Computed values

CdHf7Sn2Ti2 (No. 123)
functional: r2SCAN
ΔEf: -0.18 eV per atom

Ta8CoSi3 (P422)
functional: PBEsol
ΔEf: -0.55 eV per atom

Mg3S4 (P-3m1)
functional: r2SCAN
ΔEf: -1.36 eV per atom

W8Ge (R-3)
functional: r2SCAN
ΔEf: 0.12 eV per atom

CTeY2 (No. 194)
functional: r2SCAN+rVV10
ΔEf: -1.12 eV per atom

AlBaCuS7Si2 (No. 144)
functional: r2SCAN
ΔEf: -1.13 eV per atom

BeF8In6 (No. 216)
functional: r2SCAN+rVV10
ΔEf: -2.15 eV per atom

NiO3Sr (No. 62)
functional: r2SCAN
ΔEf: -1.95 eV per atom

NV4 (No. 152)
functional: r2SCAN
ΔEf: -0.56 eV per atom

PdAlO2 (R-3m)
functional: r2SCAN
ΔEf: -2.23 eV per atom

Mg4S2Se5TeZn4 (No. 121)
functional: r2SCAN
ΔEf: -1.15 eV per atom

V2B (I4/mcm)
functional: r2SCAN
ΔEf: -0.61 eV per atom

C6Ga3V16Zn5 (No. 187)
functional: r2SCAN
ΔEf: -0.33 eV per atom

CoNb8Si3 (No. 124)
functional: r2SCAN
ΔEf: -0.49 eV per atom

BeFe3Mn2 (No. 194)
functional: r2SCAN
ΔEf: 0.08 eV per atom

B18OsRe5ScTi14 (No. 38)
functional: PBEsol
ΔEf: -0.89 eV per atom

CTa2 (No. 227), without spin polarization
functional: r2SCAN
ΔEf: -0.51 eV per atom
experiment: CTa2 (P-3m1): formation enthalpy -197.5 kJ/mol (298 K)

Y2BiInTa2O12 (P2/c)
functional: r2SCAN
ΔEf: -2.80 eV per atom

OSc3Zr (No. 123)
functional: r2SCAN
ΔEf: -1.18 eV per atom

B6Mn5 (No. 65)
functional: r2SCAN
ΔEf: -0.42 eV per atom

FHfN (No. 20)
functional: r2SCAN
ΔEf: -2.88 eV per atom

AlC5Hf4Ta2 (No. 164)
functional: r2SCAN
ΔEf: -0.88 eV per atom

NbW9 (No. 10)
functional: r2SCAN
ΔEf: -0.02 eV per atom

B6Ni7Ta8 (No. 174)
functional: r2SCAN
ΔEf: -0.29 eV per atom

ZrIn2 (I41/amd)
functional: r2SCAN
ΔEf: -0.40 eV per atom
experiment: formation enthalpy -114.6 kJ/mol (298 K, drop solution calorimetry in liquid aluminium)

CrB-type BMn
functional: r2SCAN
ΔEf: -0.46 eV per atom
experiment: BMn (Pnma): formation enthalpy -75.3 kJ/mol (298 K)